| Compound | Symmetry | Case | Functional | Remark | Result | expt. |
|---|---|---|---|---|---|---|
| InScO₃ | No. 161 | - | vdW-DF | doubtful: it includes the strain energy of another functional's geometry | formation energy from the elements -2.6 eV atom⁻¹ | - |
| LaTh2Ir3Cd3 | Amm2 | - | TPSS | doubtful: it includes the strain energy of another functional's geometry | formation energy referenced to the P-62m phases of ThIrCd and LaIrCd -7.576 meV per atom | - |
| Al₄In₄P₄Sb₃As | No. 160 | Cd_In center (next to 3 P and 1 Sb), 1/8 substitution | GGA-PBE | - | substitution energy 0.7 eV | - |
| NiCo₂Si₆(1 0 0) slab | No. 139 | 3.8 Å thick film | GGA-PBEsol | - | calculated band gap Eg 0.0 eV | - |
| W₃GeSi₅ | No. 8 | As_Si center (site 1 of 5), 1/15 substitution | PET-OMat-S (machine-learned potential) | - | substitution energy 1.1 eV | - |
| ordered GeS₀.₅Te₀.₅(0 1 0) slab | No. 8 | 9.9 Å thick film | GGA-PBEsol | - | ionization energy 4.7 eV | - |
| MnLiKO₂ | No. 12 | neutral V_Li center, cell size N_atoms = 30 | RPBE | - | net spin magnetic moment per cell 29 μ_B; largest single-site spin moment (m_max) 4.195 μ_B | - |
| bismuth oxytelluride (Bi₂O₂Te) | - | (101) surface slab, ~8 Å thick, indexed on the ordered crystal's axes, outermost Bi replaced by La | r2SCAN+D3(BJ) | - | electron affinity 0.8 eV | - |
| Ag₂CuRh | No. 65 | - | LDA | - | density of states within about 0.4 eV of the Fermi energy 0.658 states/eV per atom | - |
| NiCo₃Si₈ | No. 221 | Sb_Si center, 1/16 substitution | GGA-PBE | doubtful: it includes the strain energy of another functional's geometry | substitution energy 1.6 eV | - |
| ordered Sc₀.₈In₀.₂N | No. 12 | neutral V_Sc center (site 2 of 2), 30-atom supercell, elemental reference states | GGA-PBE | - | formation energy 9.0 eV | - |
| CdZnSn2O6 | R3 | Ge substituting for Sn (site 1 of 2), 1 in 8 | GGA-PBEsol | - | unit cell dimension a 5.364 Å; c lattice constant 14.40 Å; ⟨d⟩ from the doped site to its 6 NNs 1.936 Å; relative change in volume per atom -1.474 % | - |
| AlGaSc₂O₆ | No. 146 | Zn_Ga center, 1/4 substitution | r²SCAN | - | substitution energy 3.2 eV | - |
| LuScY2O6 | Cm | - | GGA-PBEsol | - | one-third of the trace of the high-frequency dielectric tensor 4.299; mean long-wavelength refractive index 2.073 | - |
| Cs₂Se₃ | No. 36 | - | GGA-PBE | - | average volume per atom 40 Å³ per atom | volume 37.86 Å³/atom (diffraction) |
| hcp elemental ruthenium(10-10) slab | No. 194 | 18.8 Å thick film | RPBE | - | vacuum work function 4.3 eV | work function 4.6 eV (single crystal, (10-10) face, recommended from several methods) |